Computed values

Compound	Symmetry	System	Functional	Remark	Result	measured
hexagonal CaCuZn₄	#187	(21-30) surface	GGA-PBEsol	-	surface energy 1.18 J/m^2	-
CaNbO3	Pnma	-	r2SCAN+rVV10	-	largest plasma energy ħω_p along any direction 4.24 eV	-
α-V2O5	Pmmn	-	r2SCAN+U	without LO-TO splitting	maximum zone-center phonon frequency (no LO-TO splitting) 1054 cm^-1	highest zone-centre phonon = 996 cm⁻¹ (layered V2O5 (PDF 41-1426), powder, operando Raman spectroscopy)
monoclinic CsGaSe₂	#15	-	HSE	-	calculated minimum direct band gap 3.49 eV; density 4.15 g/cc; ΔE vs. competing phases -43 meV/atom	-
tetragonal Ti₂VO₆	#136	-	r2SCAN+U with the gap of HSE06, with independent particles	-	film k at 248 nm 1.25; film refractive index at 248 nm 3.05	-
hexagonal Ru₂ZnB	#187	spin-orbit: if heavy	r²SCAN	-	ρ_el-ph (T = 300 K, lowest-resistivity direction) 12.67 μΩ·cm; maximum-to-minimum directional resistivity ratio 2.41; ρ_ph(77 K) from Ziman's formula (r2SCAN, with any SOC correction) 1.81 μΩ·cm; d ln ρ_e-ph/dT at room temperature (r2SCAN, SOC-corrected where applicable) 0.394 % per K; Drude momentum relaxation time of electrons at room temperature in r2SCAN, with any spin-orbit coupling correction included 10.0 fs; unscreened free-carrier plasma energy (r2SCAN meta-GGA, any SOC correction included) 5.57 eV	-
monoclinic MgTe₉	#5	-	r2SCAN+rVV10	-	density 5.87 g/cc; ΔE vs. competing phases 35 meV/atom; cohesive energy E_c 2.61 eV per atom	-
orthorhombic NH₄LiZnBr₄	#33	-	r²SCAN	-	DOS effective mass of electrons m_de 0.43 m₀; hole density-of-states effective mass 5.41 m₀; closest approach in energy of the next band to the lowest conduction band in the vicinity of the CBM 0.70 eV; smallest principal value of the conduction-band effective mass tensor 0.43 m₀; heaviest principal electron mass 0.44 m₀; energy of the lowest opposite-spin conduction state above the conduction band minimum 0.00 eV	-
rhombohedral La₄Hf₃O₁₂	#148	(10-17) surface	r²SCAN	-	surface energy 1.26 J/m^2	-
tetragonal ZnCoRhO₄	#91	-	r²SCAN	-	formation energy per atom -1.32 eV per atom	-
hexagonal ZrTa₃NbN₆	#182	(10-12) surface	r²SCAN	-	work function Φ 3.39 eV	-
orthorhombic KNaGa₂Bi₂Sb₆	#31	-	r2SCAN+rVV10	-	formation energy per atom -0.25 eV per atom	-
tetragonal Sr₃Ag₈TiNb₃O₁₃	#129	-	r2SCAN+rVV10	-	volume 14.2 Å^3/atom	-
orthorhombic Ba₂YGa	#63	-	r2SCAN, from the Fermi surface	-	average unscreened plasma frequency 1.48 eV	-
orthorhombic CsBa₅Ta₃Nb₃O₁₈	#25	-	r2SCAN, from the optical spectrum	-	conduction-electron plasma energy 3.98 eV	-
Ca2FeOsO6	Pca21	-	r2SCAN+U	-	net magnetization 0.00 μ_B/atom	-
monoclinic FeCr₂Te₄	#12	-	GGA-PBEsol	-	average current spin polarisation with electron–phonon scattering alone 0.00 %; largest phonon-limited transport spin polarisation along any direction 21 %; magnitude of the mean spin polarization P of the phonon-limited conductivity 0.00 %; ρ_el-ph (T = 300 K, lowest-resistivity direction) 68.59 μΩ·cm	-
trigonal Hf₂CCl₂	#164	-	r²SCAN	-	net magnetization 0.00 μ_B/atom	-
trigonal Y₂NH₂	#164	-	r2SCAN+D4	-	G-modulus 83 GPa; E-modulus 203 GPa	-
BaCdTe2	P3m1	-	r2SCAN+rVV10	-	volume 39.5 Å^3/atom	-
tetragonal YAsO₃	#92	-	HSE	-	calculated energy band gap 4.38 eV	-
triclinic Rb₄Th₂(P₂Se₆)₃	#2	-	HSE	-	calculated minimum direct band gap 2.39 eV; calculated energy gap including spin-orbit interaction 2.32 eV	-
monoclinic Pb₂SnGeTe₄	#8	temperature: 600, bands: hse06, carriers: electrons, doping: 19	perturbation theory (r2SCAN)	-	AMSET input high-frequency relative permittivity 29.3	-
MnGeO4	P2/c	-	r2SCAN, quasi-harmonic to first order	-	r2SCAN-calculated average linear thermal expansivity at room temperature 5.5 ×10⁻⁶ K⁻¹; r²SCAN mean coefficient of linear thermal expansion (CLTE) between 300 and 1000 K 7.3 ×10⁻⁶ K⁻¹; r2SCAN Grüneisen parameter γ at room temperature 1.29; isochoric temperature derivative of pressure at room temperature from r2SCAN 3.98 MPa/K	-
HfGeO4	Cmmm	-	DD-r2SCANH with spin-orbit coupling	-	calculated energy band gap 4.36 eV	-
cubic CaY₂O₄	#227	-	r²SCAN	-	dω/dP of the highest-frequency Γ-point mode 5.74 cm⁻¹ per GPa; Grüneisen parameter γ of the highest Γ-point mode 1.23; pressure coefficient of the highest-frequency Raman-active mode 5.74 cm⁻¹ per GPa; lowest mode Grüneisen parameter among Γ-point phonons above 50 cm⁻¹ -1.29; bulk modulus K under hydrostatic loading 120 GPa; highest Γ-point phonon frequency without LO–TO splitting 560 cm^-1	-
trigonal Ge₃SeS₂	#156	-	r²SCAN	-	B_0 29 GPa	-
orthorhombic BOF	#61	-	r²SCAN	-	volume 9.6 Å^3/atom	-
tetragonal Pd₂AgHg	#139	(301) surface	r²SCAN	-	work function Φ 4.53 eV	-
tetragonal SrO₂	#139	-	HSE	-	calculated minimum direct band gap 4.67 eV	-
trigonal Mg₂TiO₃	#164	-	r²SCAN	only rough, in a semimetal	E_p,mid/E_p,max of the three principal plasma energies 0.48	-
orthorhombic Cs₄GaAlBi₄	#62	(110) surface	r²SCAN	-	surface energy 0.23 J/m^2	-